Simulation summary

| compound | symmetry | system | functional | remark | result | measured |
|---|---|---|---|---|---|---|
| Sr2PbZrO6 | Fm-3m, cubic | external pressure of 2.5 GPa | SCAN | - | calculated lowest direct band-gap energy E_dir 3.153 eV | - |
| AgAl | P-6m2, hexagonal | (0001) in-plane biaxial strain of -0.8% | DFT-LDA | - | (0001) out-of-plane strain 0.657 % | - |
| wurtzite InN | P6_3mc, hexagonal | - | DFT (PBE) | - | average volume per atom 16.1 Å³ per atom | volume = 15.39 Å³/atom (diffraction) |
| GeSi5 | Pm, monoclinic | strained +3.6% in shear between [010] and [001] | HSE06@PBE | - | calculated lowest direct band-gap energy E_dir 1.080 eV | - |
| K2NaAlF6 | Fm-3m | +3% biaxial strain in the (110) plane, other dimensions held | PBE+D3 | - | direction-averaged in-plane stress σ_ip (positive for tension) 2.754 GPa | - |
| La2FeAlO6 | R-3, rhombohedral | - | DFT (PBE) | - | average volume per atom 11.4 Å³ per atom | - |
| ordered MoS1.25Se0.75 | Pm, monoclinic | (001) in-plane biaxial strain of -0.8% | GFN1-xTB (tight binding) | doubtful: it relaxed to a cell whose proportions differ from the given one's by over 8% | average volume per atom 18.5 Å³ per atom | - |
| SrAl2PbO6 | P4/mmm, tetragonal | external pressure of 16 GPa | DFT (PBEsol) | - | electronic DOS in a window of about ±0.2 eV centered on the Fermi energy 0.422 states/eV per atom | - |
| GeO2 | - | ultrathin sheet | HSE06 hybrid DFT | - | ionization potential 9.84 eV | - |
| Ni4Ag5Sn3 | P3m1 | at 4.5 GPa | vdW-DF2 | - | electronic DOS in a window of about ±0.4 eV centered on the Fermi energy 0.492 states/eV per atom | - |
| CrTaO4 | I41md | +1.6% biaxial strain in the (110) plane | DFT (PBEsol) | - | calculated electronic band gap 0.91 eV | unstrained CrTaO4 (alloy, P42/mnm): band gap = 2.82 eV (UV-vis diffuse reflectance) |
| B2 WMo | Pm-3m | -4.5% uniaxial strain along [111] | DFT (PBEsol) | - | average volume per atom 15.3 Å³ per atom | - |
| Pd3Co3Si2Ge | Pm, monoclinic | strained +6.75% in shear between [001] and [010] | DFT-LDA | - | net magnetic moment μ 0.17 μB per atom | - |
| B2 ScAl | Pm-3m | -1.2% biaxial strain in the (001) plane | DFT (PBE) | - | electronic DOS in a window of about ±0.2 eV centered on the Fermi energy 0.427 states/eV per atom; average Fermi velocity 4.558 10⁵ m/s; ΔE vs. the undeformed cell 0.929 meV/atom; direction-averaged in-plane stress σ_ip (positive for tension) -0.624 GPa | - |
| ordered PbS0.5Te0.25Se0.25 | Pm, monoclinic | - | DFT (PBE) | doubtful: it includes the strain energy of another functional's geometry | E_f -0.47 eV atom⁻¹ | - |
| ordered HgS0.5Se0.5 | P3m1, trigonal | (0001) in-plane biaxial strain of +1.2% | Stillinger-Weber (force field) | - | average volume per atom 26.9 Å³ per atom | - |
| Mg3GaP | Pm-3m, cubic | - | PET-MAD-S 1.6 (machine-learned potential) | without LO-TO splitting | highest optical phonon frequency at Γ 485 cm-1 | - |
| VCrN2 | P4/mmm, tetragonal | - | DFT (PBEsol) | doubtful | E_f -0.88 eV atom⁻¹ | - |
| TaRhIr2 | P4/mmm, tetragonal | - | SevenNet-0 (machine-learned potential) | - | single-crystal elastic constant C44 52.11 GPa; polycrystalline Poisson's ratio ν (Hill average) 0.405; longitudinal acoustic velocity (polycrystalline average) 4.597 km s⁻¹; polycrystalline transverse sound velocity 1.838 km s⁻¹; Θ_D (elastic) 251.1 K | - |
| 8H-SiC | P6_3mc, hexagonal | - | PET-MAD-S 1.6 (machine-learned potential) | - | average volume per atom 10.4 Å³ per atom | volume = 10.34 Å³/atom (8-layer polytype, diffraction) |
| Ta7Co6 | R-3m | - | DFT (PBEsol) | - | electronic DOS in a window of about ±0.4 eV centered on the Fermi energy 1.028 states/eV per atom | - |
| Cu2CdSnO4 | C2/m, monoclinic | (001) biaxial strain, ε_∥ = +2%, ε_⊥ = 0 | PET-MAD-S 1.6 (machine-learned potential) | - | ΔE vs. the undeformed cell 11.27 meV/atom; direction-averaged in-plane stress σ_ip (positive for tension) 6.177 GPa | - |
| TiVGe | Pnma | - | DFT (PBE) | - | net magnetic moment μ 0.00 μB per atom | - |
| RuBiFe2O6 | R3, rhombohedral | - | PBE+U | not the ground state | net magnetic moment μ 0.90 μB per atom | - |